Simulation summary

PBE+D4 run on beta-tridymite SiO2 [P63/mmc], under biaxial strain of -2% in the (11-20) plane finished: electron effective mass = 0.58 m_e [measured: SiO2 (amorphous): electron mass 0.5 m_e (film, tunnelling effective mass, thermally grown thin oxide, Fowler-Nordheim tunnelling)]
PBEsol run on NbCoSi2 [Pmmm], on the lattice of HfCoSi2 finished: mean distance to the nearest neighbour = 2.657 Å, mean distance from the Nb site to its 12 nearest neighbours = 2.682 Å
PBE+D3(BJ) run on NbSeTe [P-3m1], on the lattice of MoSeTe finished: mean distance to the nearest neighbour = 2.639 Å, mean distance from the Nb site to its 6 nearest neighbours = 2.675 Å
PBE run on trigonal Sn5Zn3S7Se [P3m1] (remark: doubtful: the gap is so narrow that the bands may be inverted) finished: electron effective mass = 1.07 m_e
r2SCAN run on tetragonal SrCaTi2O6 [P4mm], under biaxial strain of +2.4% in the (001) plane (remark: doubtful) finished: volume = 12 Å³/atom
Stillinger-Weber (force field) run on trigonal Cd5HgTe6 [P3m1] finished: bulk modulus = 43 GPa
PET-OMat-S (machine-learned potential) run on Cs2NaBiI6 [P4/mmm], P4/mmm order with 67% unlike pairs finished: volume = 50 Å³/atom
LDA run on orthorhombic CoNiGe2 [Pmn21], under biaxial strain of +2% in the (001) plane finished: density of states within about 0.2 eV of the Fermi level = 0.392 states/eV per atom, energy relative to the unstrained cell = 8.664 meV/atom, mean in-plane stress, positive in tension = 5.171 GPa
LDA run on cubic BN [F-43m], -3% uniaxial strain parallel to [111] (remark: without LO-TO splitting) finished: highest zone-center phonon = 1165 cm-1 [measured: unstrained BN (zinc blende (cubic), F-43m): highest zone-centre phonon 1056 cm⁻¹ (Raman scattering)]
SevenNet-0 (machine-learned potential) run on beta-CoAl finished: volume = 12 Å³/atom
PBEsol run on La2Ni2GaAs [Imm2] finished: volume = 20 Å³/atom
PBEsol run on trigonal ScCu2AlO4 [P312] finished: hole mass (harmonic mean over directions) = 3.661 m_e
PBE+D3(BJ) run on trigonal NbMoS2Se2 [P3m1], under biaxial strain of -1.6% in the (0001) plane finished: calculated band gap = 0.0 eV
PBEsol run on Mg2GeSiP4 [I-4], at 10 GPa finished: lattice constant a = 5.942 Å, lattice constant c = 8.227 Å, density = 3.123 g/cm³, mean distance to the nearest neighbour = 2.258 Å
PET-OMat-S (machine-learned potential) run on trigonal Ba2CrVS6 [P-3m1] finished: bulk modulus = 48 GPa
PBE run on orthorhombic AuPb2Si2 [Aea2] finished: volume = 24 Å³/atom
MACE-MPA-0 (machine-learned potential) run on ε-FeSi, P = 2 GPa finished: volume = 11 Å³/atom
PBEsol run on monoclinic TiWNi4 [C2/m] finished: density of states within about 0.2 eV of the Fermi level = 0.633 states/eV per atom
LDA (VWN) run on monoclinic SnPtS4 [P2/m] finished: calculated smallest direct gap = 0.956 eV
PET-MAD-S 1.6 (machine-learned potential) run on tetragonal LaYP2 [P4/mmm] finished: formation energy = -1.8 eV/atom
HSE06@PBE run on trigonal ordered Mg0.25Zn0.75O [P3m1], under biaxial strain of -1.5% in the (0001) plane finished: calculated band gap = 2.8 eV [measured: Mg0.25Zn0.75O (alloy, P63mc): band gap 3.83 eV (film, optical absorption)]
PET-OMat-S (machine-learned potential) run on rhombohedral CuAlAsCl [R3m], under biaxial strain of -1.2% in the (0001) plane finished: energy relative to the unstrained cell = 2.228 meV/atom, mean in-plane stress, positive in tension = -1.364 GPa
PBE+D3(BJ) run on 3R-MoSSe [R3m], biaxially strained by +2% in the (0001) plane, cell otherwise fixed finished: mean distance to the nearest neighbour = 2.460 Å, shortest distance from Mo to its first shell of neighbours = 2.421 Å, longest distance from Mo to its first shell of neighbours = 2.538 Å
PBE+D3(BJ) run on hexagonal WReSe4 [P-6m2], P = 1 GPa finished: volume = 19 Å³/atom
PBEsol run on monoclinic ordered Ba0.5Sr0.5Si2 [P2/m], under biaxial strain of -0.75% in the (010) plane finished: density of states within about 0.2 eV of the Fermi level = 0.288 states/eV per atom, energy relative to the unstrained cell = 1.002 meV/atom, mean in-plane stress, positive in tension = -0.862 GPa
PBE+U run on orthorhombic Sr3Mn2O5 [Immm] finished: magnetic moment = 0.9 μB/atom
LDA run on orthorhombic GaB3N2P2 [Imm2], under biaxial strain of +1.6% in the (010) plane finished: calculated band gap = 1.3 eV
PBEsol run on KNbO3 [Pm-3m], +1% biaxial strain in the (001) plane finished: volume = 13 Å³/atom [measured: unstrained KNbO3 (P4mm): volume 12.98 Å³/atom (diffraction)]
HSE06@PBE run on orthorhombic ZrGeO4 [Cmmm] finished: calculated band gap = 3.3 eV
PET-OMat-S (machine-learned potential) run on In3GaPAs3 [Pmm2], +1.5% uniaxial strain along [100] finished: volume = 28 Å³/atom
PW91 run on HfWO5 [Amm2], on the lattice of TiWO5 finished: density of states within about 0.2 eV of the Fermi level = 0.087 states/eV per atom
PBEsol run on Ag5AsBr2 [R-3m], at 1.5 GPa finished: calculated band gap = 0.0 eV